Computed values

crystal & symmetry & method & remark & Pugh's ductility index (B/G) & longitudinal speed of sound [km s⁻¹] & speed of sound (transverse waves) [km s⁻¹] & Debye velocity [km s⁻¹] & Debye temperature θ_D [K] & lower limit of lattice thermal conductivity [W m⁻¹ K⁻¹] & experiment \\
\hline
SnBS3 & P21/c & r2SCAN+rVV10 & - & 1.70 & 3.39 & 1.95 & 2.16 & 233 & 0.53 & - \\
C₆H₁₂N₆O₁₀Zn & P1̄, triclinic & r2SCAN+rVV10 & - & 1.90 & 4.56 & 2.53 & 2.82 & 403 & 1.2 & - \\
MnIrSi & P6̄2m, hexagonal & r2SCAN meta-GGA & metallic, and in good metals electrons carry most of the heat & 2.10 & 5.50 & 2.97 & 3.31 & 409 & 1.1 & - \\
Zr₄Co₃Rh & Pm, monoclinic & r2SCAN meta-GGA & metallic, and in good metals electrons carry most of the heat & 3.00 & 4.89 & 2.35 & 2.64 & 307 & 0.82 & - \\
PdCu₄Zn & C2/m, monoclinic & r2SCAN meta-GGA & metallic, and in good metals electrons carry most of the heat & 2.91 & 4.94 & 2.40 & 2.69 & 347 & 1.0 & - \\
BaGaSb₃ & Cc, monoclinic & r2SCAN+rVV10 & - & 2.85 & 2.91 & 1.42 & 1.60 & 147 & 0.31 & - \\
Ti₃Pt₂Zn₂ & Cmmm, orthorhombic & r2SCAN meta-GGA & metallic, and in good metals electrons carry most of the heat & 1.96 & 5.14 & 2.84 & 3.16 & 381 & 0.99 & - \\
Mn₂ScZrS₆ & R3, rhombohedral & r2SCAN meta-GGA & metallic, and in good metals electrons carry most of the heat & 2.90 & 5.78 & 2.81 & 3.16 & 345 & 0.86 & - \\
Hf₂MoZn₂ & Cmmm, orthorhombic & r2SCAN meta-GGA & metallic, and in good metals electrons carry most of the heat & 3.39 & 4.05 & 1.87 & 2.10 & 240 & 0.64 & - \\
BiCuSCl₂ & Cmcm, orthorhombic & r2SCAN meta-GGA & - & 2.18 & 3.63 & 1.94 & 2.17 & 230 & 0.53 & mean speed of sound = 1.633 km/s (orthorhombic Cmcm, ceramic, 300 K, pulse-echo ultrasound) \\
MgHf2Rh2 & P4/mbm & r2SCAN meta-GGA & metallic, and in good metals electrons carry most of the heat & 3.22 & 4.37 & 2.05 & 2.31 & 260 & 0.68 & - \\
Sr3MnFeO7 & I4mm & r2SCAN+U & - & 1.64 & 6.92 & 4.02 & 4.46 & 575 & 1.6 & - \\